Relaxed structures from a DFT study of Ge on Ce's site in CeO2 (Fm-3m)

They can include metastable forms and reference structures, such as a clean host or a free molecule. Learned potentials proposed many of the starting structures, and made any amorphous part.

A periodic cell (Ce19GeO40, charge +2), relaxed in r2SCAN with forces of up to 0.21 eV/Å left:
60
Lattice="-2.7188 5.4377 8.1565 8.1565 5.4377 2.7188 -8.1565 5.4377 -2.7188" pbc="T T T"
O -4.14 4.057 -1.317
O -4.267 6.807 -1.322
Ce -2.702 2.712 -0.033
Ce 0.005 5.444 0.026
Ce -5.377 5.356 0.071
Ce -2.753 8.139 0.058
Ge -0.297 10.563 0.434
O -6.804 6.768 1.123
O 4.034 6.782 1.347
O 1.11 9.728 1.298
O -1.341 3.979 1.364
O 1.421 3.974 1.397
O -4.056 4.082 1.417
O -1.358 6.724 1.415
O -4.07 6.78 1.379
O 1.354 6.826 1.388
O -4.109 9.513 1.368
O -1.434 9.408 1.47
Ce 2.75 5.442 2.727
Ce -5.429 8.164 2.712
Ce -0.055 2.771 2.767
Ce -2.707 5.445 2.769
Ce -0.007 8.099 2.799
Ce -2.74 10.875 2.784
O -1.348 4.11 4.043
O 7.025 6.518 4.048
O -4.065 6.815 4.044
O -9.306 9.368 3.951
O 1.345 4.047 4.103
O 1.433 6.755 4.1
O 4.181 6.805 4.091
O -4.072 9.535 4.091
O 1.397 9.465 4.074
O -6.71 9.553 4.114
O -1.347 9.556 4.122
O -4.076 12.24 4.111
O -1.366 12.294 4.095
O -1.324 6.827 4.164
Ce -2.776 8.223 5.445
Ce -0.003 10.883 5.42
Ce 0.065 5.382 5.45
Ce 2.766 8.152 5.471
Ce -5.458 10.928 5.458
Ce -2.674 13.644 5.504
O -4.222 7.039 6.671
O 1.346 12.278 6.72
O -1.383 6.765 6.761
O 1.374 6.852 6.822
O -1.341 9.515 6.821
O 1.382 9.573 6.778
O -4.094 9.671 6.82
O -1.394 12.183 6.823
O -4.154 12.391 6.829
O 4.094 9.53 6.939
O -1.717 6.545 8.147
Ce 0.102 8.27 8.103
Ce -0.01 13.604 8.114
Ce 2.772 10.967 8.187
O 1.502 9.52 9.501
O 4.368 9.827 9.834
